First-principles data

| crystal | symmetry | case | experiment | functional | volume [Å³/atom] |
|---|---|---|---|---|---|
| trigonal ZnHgSSe | No. 156 | - | - | DFT (PBEsol) | 23.9 |
| rhombohedral PAt$_{3}$ | No. 148 | (0001) in-plane biaxial strain of -0.75% | - | rev-vdW-DF2 | 37.2 |
| monoclinic Pb$_{2}$Cd$_{4}$Se$_{3}$Te$_{3}$ | No. 8 | P = 4.5 GPa | - | DFT (PBEsol) | 28.2 |
| rhombohedral Na$_{3}$InCl$_{6}$ | No. 146 | P = 1 GPa | - | HSE06 hybrid DFT | 24.5 |
| tetragonal SrIn$_{2}$O$_{4}$ | No. 139 | - | SrIn2O4 (Pnma): volume = 13.10 Å³/atom (diffraction) | PBEsol+D3(BJ) | 13.6 |
| tetragonal ordered In$_{0.6}$Ga$_{0.4}$Sb | No. 119 | - | - | DFT (PBEsol) | 32.2 |
| orthorhombic Mg$_{2}$CdZnTe$_{4}$ | No. 25 | - | - | HSE06 hybrid DFT | 32.9 |
| rhombohedral MgTiO$_{3}$ | No. 155 | R32 ordering, 75% unlike pairs | MgTiO3 (R-3): volume = 10.26 Å³/atom (diffraction) | MACE-MPA-0 (machine-learned potential) | 10.5 |